Calculated properties

cubic Li₃Sb / AM05 / computed lowest direct band-gap energy E_dir: 2.270 eV; vs experiment: Li3Sb (Fm-3m): smallest direct gap = 3.1 eV (film, optical)
NaBa₂O₆I in #225 / r2SCAN / atomic volume: 14.5 Å3/atom
Zr₃SeTe₅ in #156 / HSE12 / electronic density of states near the Fermi level (within about 0.2 eV): 0.098 states/eV per atom
MgCu₂SiTe₃Se in #8 / WC (remark: doubtful: it includes the strain energy of another functional's geometry) / enthalpy of formation: -0.28 eV atom⁻¹
CsNaSeF₆ in #149, +1% biaxial strain in the (0001) plane / r²SCAN+D3(BJ)-ATM / one-third of the trace of the high-frequency dielectric tensor: 2.073 / mean long-wavelength refractive index: 1.440 / refractive index difference ne − no: -0.006
BaSc₂AgZn in #107 / PBEsol (remark: without LO-TO splitting) / highest-frequency Γ mode without LO–TO splitting: 191 1/cm
HgGaBr₄ in #2, at 6 GPa / PET-MAD-S 1.6+D3(BJ) (machine-learned potential) / atomic volume: 25.2 Å3/atom
CaZnSi in #109 / HISS / lowest optical-branch frequency at the BZ center (negative for an imaginary mode): 113.0 1/cm
Nb₂Ru in #164 / r²SCAN-L / electronic density of states near the Fermi level (within about 0.2 eV): 0.471 states/eV per atom
Al2CO in P-4m2 / r2SCAN / computed E_gap: 1.40 eV
YZrPd2 in Amm2 / PET-MAD-S 1.6 (machine-learned potential) (remark: without LO-TO splitting) / highest-frequency Γ mode without LO–TO splitting: 184 1/cm
delta-WN in P-6m2 / PET-OMat-S (machine-learned potential) / lowest optical-branch frequency at the BZ center (negative for an imaginary mode): 324.5 1/cm